Calculated properties

| formula | space group | method | remark | result | experimental value |
|---|---|---|---|---|---|
| HfRu₄VN₆ | P3m1 | DFT-r2SCAN | - | density of states within about 0.4 eV of the Fermi level 0.476 states/eV per atom | - |
| CuZr₂N | R3m | DFT-PBEsol | - | volume 15.1 Å³/atom | - |
| NbOClBr₂ | C2 | r2SCAN+D3(BJ) | - | calculated smallest direct gap 2.359 eV | - |
| Ti₅Zn | P4/mmm | DFT-PBEsol | - | bulk modulus 115 GPa | - |
| Cs₂PtCl₂Br₂ | Pmm2 | HISS | without LO-TO splitting | top optical phonon 317 cm-1 | - |
| Pb₄SSe₂Te | R3m | PET-OMat-S (machine-learned potential) | - | volume 30.5 Å³/atom | - |
| Mo | - | AM05 | - | volume 15.2 Å³/atom | volume = 15.57 Å³/atom (diffraction) |
| Cs₂RbInF₄ | P2/m | vdW-DF2 | - | energy of formation -2.69 eV/atom | - |
| MgAuCuGa | F-43m | rVV10+SOC | - | energy of formation -0.23 eV/atom | - |
| Zr₂PdSb₃ | P4̄m2 | PET-OMat-S (machine-learned potential) | without LO-TO splitting | top optical phonon 185 cm-1 | - |
| InSnCrF₆ | P3 | r2SCAN+rVV10 | doubtful | volume 15.5 Å³/atom | - |
| Mg₅InSi | P4/mmm | DFT-HSE06 | - | calculated band gap 0.00 eV | - |